Formula  Space group  Method  Cell volume per atom [Å^3/atom]  experiment
B₂O₆SnZr  R3̄  r²SCAN  12.2  -
BaClSb  Pnma  HSEsol  30.5  -
NdPbSb₂  Pmmn  r²SCAN+rVV10  30.9  -
AuLaO  Pnma  r²SCAN+rVV10  19.1  -
KSe₆Ta₂  C2/m  r²SCAN  27.2  -
half-Heusler RuSbTi  -  GGA-PBE  19.4  -
K₂P₂Pt  Cmcm  GGA-PBE  27.3  -
N₂TeTh₂  I4/mmm  r²SCAN+rVV10  21.9  volume 21.81 Å³/atom (diffraction)
FeLa₃N₄Sr  P4/nmm  r²SCAN  18.3  -
Ba₂Cu₃GdO₇  Pmmm  r²SCAN  13.3  -
IOY  P4/nmm  vdW-DF-cx  23.2  -
YGaF6  P-31c  GGA-PBE  15.2  -